Simulation summary

Within hybrid DFT (HSE06), Ba2TcO4 (I4/mmm) is found to have a largest atomic moment of 1.64 μB, a magnetisation of 0.00 T and a lead of parallel spins over the best other order of -226 meV per magnetic atom.
When ScVO4 (I41/amd) is measured, the density is 3600 kg/m³. Within DFT (r2SCAN), zircon-type ScVO4 (I41/amd) is found to have a density of 3.78 g/cm³, an energy above competing phases of -55 meV/atom and a cohesive energy of 6.48 eV/atom.
Within DFT (r2SCAN), BaRuI6 (P-1) is found to have a volume of 42 Å³ per atom.
BaMg3O4 (Aem2) was studied in DFT (r2SCAN), where its density equals 4.52 g/cm³, its energy above competing phases equals 42 meV/atom and its cohesive energy equals 5.19 eV/atom.
Within DFT (r2SCAN), AgAs15O40 (C2) is found to have a volume of 12 Å³ per atom.
Within DFT (r2SCAN), NdMn2SnSi (I4mm) is found to have a formation energy of -0.5 eV per atom.
MnTcO3 (R-3) was studied in the RPA on the spins' coupling (on r2SCAN+U's orbitals), where its lead of parallel spins by the RPA equals -168 meV per magnetic atom.
Mn2BiSb (P-6m2) was studied in r2SCAN with spin-orbit coupling in second variation, where its orbital moment of the most magnetic atom in r2SCAN equals 0.042 μB.
Within DFT (r2SCAN), TiCr2Ir3 (Pmma) is found to have a net magnetic moment of 0.0 μB per atom.
CaBe(CO3)2 (C222_1) (gap: HSE06, wavelength: 589, thickness: 500) was studied in an independent-particle absorption spectrum (r2SCAN, shifted to HSE06's gap), where its calculated height of the onset of absorption above the band gap equals 0.61 eV, its refractive index at 589 nm equals 1.53 and its birefringence at 589 nm equals 0.084.
SrCdFe2O6 (R32) was studied in DFT (r2SCAN), where its volume equals 11 Å³ per atom.
When FeGe (P213) is measured, the band gap is 0 eV (a metal, no gap). Within DFT (PBEsol), B20 iron germanide (P2_13) is found to have a calculated band gap of 0.0 eV.